Simulation summary

| crystal | symmetry | system | functional | result | measured |
|---|---|---|---|---|---|
| CaPd<sub>6</sub>Ta | P4/mmm | - | r2SCAN | a-axis length 3.997 Å; cell parameter along the c axis 8.050 Å | - |
| Co<sub>2</sub>CuHf<sub>3</sub> | P4/mmm | - | r2SCAN | a-axis length 3.158 Å; cell parameter along the c axis 9.483 Å | - |
| Sc<sub>4</sub>Zr | C2/m | Hf<sub>Sc</sub> defect, 1 in every 24 substituted | r2SCAN | a-axis length 10.28 Å; cell length b 4.581 Å; cell parameter along the c axis 7.282 Å; average distance from the dopant site to its 12 nearest neighbors 3.212 Å; volumetric strain based on volume per atom -0.406 % | - |
| alpha-P<sub>2</sub>Zn<sub>3</sub> | P4<sub>2</sub>/nmc | Ga<sub>Zn</sub> defect (site 2 of 3), 1 in every 24 substituted | r2SCAN | a-axis length 8.061 Å; cell parameter along the c axis 11.29 Å; average distance from the dopant site to its 4 nearest neighbors 2.429 Å; volumetric strain based on volume per atom 0.335 % | - |
| Ag<sub>2</sub>HgSe<sub>4</sub>Si | I-42m | - | HSE06 | a-axis length 5.849 Å; cell parameter along the c axis 12.17 Å; density 6.063 g/cm^3; avg. NN distance r<sub>NN</sub> 2.434 Å; shortest interatomic distance 2.291 Å | - |
| MnNi<sub>3</sub>Se<sub>4</sub> | P-43m | As<sub>Se</sub> defect, 1 in every 16 substituted | r2SCAN | a-axis length 5.324 Å; average distance from the dopant site to its 4 nearest neighbors 2.290 Å; volumetric strain based on volume per atom 0.117 % | - |
| AgS<sub>2</sub> | Cc | As<sub>S</sub> defect (site 4 of 4), 1 in every 24 substituted | r2SCAN | a-axis length 6.338 Å; cell length b 11.19 Å; cell parameter along the c axis 7.890 Å; average distance from the impurity site to its closest neighbour 2.282 Å; volumetric strain based on volume per atom 0.563 % | - |
| AuPt<sub>3</sub>Sb<sub>8</sub> | R-3 | - | r2SCAN | a-axis length 9.275 Å; cell parameter along the c axis 11.38 Å; density 10.32 g/cm^3; avg. NN distance r<sub>NN</sub> 2.702 Å; shortest interatomic distance 2.689 Å | - |
| IrNi<sub>7</sub> | Fm-3m | - | r2SCAN | a-axis length 7.088 Å | - |
| CdClSbTe<sub>2</sub> | C2/m | - | HSE06 | a-axis length 14.64 Å; cell length b 4.194 Å; cell parameter along the c axis 10.56 Å; density 5.393 g/cm^3; avg. NN distance r<sub>NN</sub> 2.807 Å; conventional unit cell angle β 94.66 ° | - |
| alpha-B<sub>2</sub>Mo | - | Ga<sub>Mo</sub> defect, 1 in every 8 substituted | r2SCAN | a-axis length 3.011 Å; cell parameter along the c axis 3.352 Å; average distance from the dopant site to its 12 nearest neighbors 2.412 Å; volumetric strain based on volume per atom 0.422 % | - |
| ordered In<sub>0.25</sub>Ga<sub>0.75</sub>Te<sub>0.25</sub>Se<sub>0.75</sub> | P1 | As<sub>Se</sub> defect (site 6 of 6), 1 in every 12 substituted | rVV10 | a-axis length 4.024 Å; cell length b 6.942 Å; cell parameter along the c axis 16.55 Å; average distance from the dopant site to its 3 nearest neighbors 2.616 Å; volumetric strain based on volume per atom -0.766 % | - |
| MgZnSe2 | P1 | Al substituting for Zn (site 2 of 3), 1 in 6 | r2SCAN | a-axis length 4.216 Å; cell length b 6.647 Å; cell parameter along the c axis 10.82 Å; average distance from the dopant site to its 4 nearest neighbors 2.453 Å; volumetric strain based on volume per atom 1.173 % | - |
| Co4PtNiAl2 | C2/m | Sn substituting for Al, 1 in 8 | PBEsol | a-axis length 8.124 Å; cell length b 3.617 Å; cell parameter along the c axis 7.182 Å; average distance from the dopant site to its 12 nearest neighbors 2.624 Å; volumetric strain based on volume per atom 1.585 % | - |
| AgCuNiSn | Ama2 | - | r2SCAN | a-axis length 4.358 Å; cell length b 8.951 Å; cell parameter along the c axis 6.174 Å; density 9.620 g/cm^3; avg. NN distance r<sub>NN</sub> 2.593 Å; shortest interatomic distance 2.576 Å | - |
| Na<sub>2</sub>PdSe<sub>2</sub> | Cmc2<sub>1</sub> | - | PBEsol | a-axis length 3.694 Å; cell length b 10.69 Å; cell parameter along the c axis 11.24 Å; density 4.644 g/cm^3; avg. NN distance r<sub>NN</sub> 2.660 Å; shortest interatomic distance 2.463 Å | - |
| Br<sub>2</sub>O<sub>5</sub>Sb<sub>4</sub> | P2<sub>1</sub>/c | - | r2SCAN | a-axis length 6.725 Å; cell length b 5.198 Å; cell parameter along the c axis 13.48 Å | a = 6.607, b = 5.143, c = 13.47 Å (single crystal, 293 K, single-crystal X-ray diffraction, on the paper's own axes) |
| AuC<sub>2</sub>Rb | P4/mmm | - | r2SCAN | a-axis length 4.493 Å; cell parameter along the c axis 5.192 Å | - |
| Bi<sub>2</sub>Pd<sub>4</sub>Sr | - | thin film exposing the (001) face, around 11 Å in thickness, indices relative to the ordered structure's axes | PBEsol | a-axis length 11.56 Å; cell length b 11.56 Å; avg. NN distance r<sub>NN</sub> 2.782 Å; separation of the outermost nuclei along the surface normal 9.069 Å | - |
| Rb2TiCl4Br2 | I4/mmm | Se substituting for Cl, 1 in 16 | HSE06 | a-axis length 7.392 Å; cell parameter along the c axis 10.32 Å; average distance from the impurity site to its closest neighbour 2.440 Å; volumetric strain based on volume per atom 0.971 % | - |
| Co<sub>3</sub>RuSi<sub>4</sub> | P4/mmm | - | PBEsol | a-axis length 5.537 Å; cell parameter along the c axis 2.855 Å | - |
| Ca<sub>3</sub>Ga<sub>3</sub>GePd<sub>2</sub> | P31m | - | r2SCAN | a-axis length 7.323 Å; cell parameter along the c axis 3.963 Å | - |
| Hg<sub>4</sub>Te<sub>7</sub>Zn<sub>3</sub> | Cm | - | r2SCAN | a-axis length 7.797 Å; cell length b 4.502 Å; cell parameter along the c axis 26.00 Å | - |
| corundum-type In<sub>2</sub>O<sub>3</sub> | R-3c | P<sub>In</sub> defect, 1 in every 16 substituted | r2SCAN | a-axis length 5.478 Å; cell parameter along the c axis 14.76 Å; average distance from the dopant site to its 6 nearest neighbors 2.273 Å; volumetric strain based on volume per atom 0.283 % | - |
| CNTa<sub>2</sub> | P-6m2 | Si<sub>C</sub> defect, 1 in every 8 substituted | r2SCAN | a-axis length 3.019 Å; cell parameter along the c axis 11.62 Å; average distance from the dopant site to its 6 nearest neighbors 2.396 Å; volumetric strain based on volume per atom 3.178 % | - |
| AcKSeTe | R3m | Bi<sub>Se</sub> defect, 1 in every 7 substituted | r2SCAN | a-axis length 4.753 Å; cell parameter along the c axis 23.79 Å; average distance from the dopant site to its 6 nearest neighbors 3.475 Å; volumetric strain based on volume per atom 1.893 % | - |
| Mg<sub>15</sub>Y | P-6m2 | Cu<sub>Mg</sub> defect (site 1 of 5), 1 in every 45 substituted | r2SCAN | a-axis length 6.456 Å; cell parameter along the c axis 10.25 Å; average distance from the dopant site to its 12 nearest neighbors 3.076 Å; volumetric strain based on volume per atom -1.413 % | - |
| Hf4PdGa | P4/mcc | Ag substituting for Pd, 1 in 4 | r2SCAN | a-axis length 6.672 Å; cell parameter along the c axis 5.309 Å; average distance from the dopant site to its 10 nearest neighbors 2.833 Å; volumetric strain based on volume per atom 0.607 % | - |
| Ga<sub>2</sub>LaSc<sub>2</sub> | I4/mmm | Nb<sub>Sc</sub> defect, 1 in every 10 substituted | r2SCAN | a-axis length 4.403 Å; cell parameter along the c axis 12.32 Å; average distance from the dopant site to its 8 nearest neighbors 2.901 Å; volumetric strain based on volume per atom -1.406 % | - |
| HfNTi | P3m1 | S<sub>N</sub> defect, 1 in every 9 substituted | r2SCAN | a-axis length 3.162 Å; cell parameter along the c axis 4.992 Å; average distance from the dopant site to its 6 nearest neighbors 2.370 Å; volumetric strain based on volume per atom 2.974 % | - |
| CaScAsO | Pmma | P substituting for O, 1 in 8 | r2SCAN | a-axis length 6.143 Å; cell length b 4.086 Å; cell parameter along the c axis 6.764 Å; average distance from the dopant site to its 4 nearest neighbors 2.543 Å; volumetric strain based on volume per atom 2.904 % | - |
| Br<sub>6</sub>CuMn | C2/m | Fe<sub>Cu</sub> defect, 1 in every 4 substituted | rVV10 | a-axis length 6.427 Å; cell length b 10.94 Å; cell parameter along the c axis 6.176 Å; average distance from the dopant site to its 4 nearest neighbors 2.564 Å; volumetric strain based on volume per atom 0.974 % | - |